| compound | symmetry | case | functional | remark | result | measured |
|---|---|---|---|---|---|---|
| ordered In0.5Ga0.25Al0.25N | P-42m | - | LDA | - | theoretical largest energy gap near the Fermi level 0.815 eV; theoretical energy gap between occupied and unoccupied states 0.815 eV | - |
| cesium bismuth oxide Cs4Bi2O5 | Cm | - | HSE06 | doubtful | direction-averaged hole mass mh (harmonic mean) 3.267 m_0 | - |
| Y3Sc2AlN6 | C2/m | (010) surface, 9.8 Å film | PBEsol | - | electron affinity χ 2.24 eV | - |
| Ta3Si5C8 | P3m1 | - | N12-SX | - | density of states N(E) averaged over approximately EF ± 0.4 eV 0.213 states/eV per atom | - |
| ScPd5As | P4/mmm | Al substituting for As, 1 in 4 | r2SCAN+rVV10+SOC | - | density of states N(E) averaged over approximately EF ± 0.4 eV 0.191 states/eV per atom | - |
| Ba5AgZn4 | P4/mmm | (101) surface, 11.8 Å film | optB88-vdW | - | work function Φ 1.31 eV | - |
| intermetallic Ta5Mo3 | P4/mmm | - | EAM (force field) | - | cell volume per atom 17.0 Å³ per atom | - |
| ordered In0.2Ga0.6Al0.2P | P1 | - | r²SCAN | - | lattice constant a 3.917 Å; lattice parameter b 5.552 Å; unit-cell parameter c 10.38 Å | - |
| Cu3Nb2O8 | P-1 | (001) surface, 11.5 Å film | HSE06 | not the ground state | magnetic moment per atom 0.23 Bohr magnetons per atom | - |
| tantalum cobalt nickel silicide TaCoNiSi3 | R3m | (11-20) face, 7.7 Å slab | SOGGA | doubtful: it includes the strain energy of another functional's geometry | surface energy γ 2.31 J/m² | - |
| ZrNbSn | I4/mmm | (100) surface, 8.0 Å film | PBEsol | - | theoretical energy gap 0.00 eV | - |
| In2PBi | I-42d | neutral Bi vacancy, vs. pure elements, 32 atoms/cell | BEEF-vdW | doubtful: it includes the strain energy of another functional's geometry | formation enthalpy 1.31 eV | - |
| CaScPt2Ga2 | P-3m1 | Nb substituting for Sc, 1 in 6 | r²SCAN | - | substitution energy 1.66 eV | - |
| MgAg2GeO4 | I-4 | (1 0 0) face, 10.0 Å slab | LDA | - | electron affinity χ 5.68 eV | - |
| ordered GaTe0.375Se0.625 | Pm | neutral interstitial Cu, supercell of 32 atoms | r2SCAN+rVV10+SOC | - | theoretical largest energy gap near the Fermi level 0.715 eV; theoretical energy gap between occupied and unoccupied states 0.000 eV | - |
| Cu3PSe4 | Pmn21 | Nb substituting for Cu (site 1 of 2), 1 in 12 | HSE06 | - | theoretical largest energy gap near the Fermi level 0.689 eV; theoretical energy gap between occupied and unoccupied states 0.689 eV | undoped Cu3PSe4 (Pmn21): band gap 1.35 eV (optical band gap) |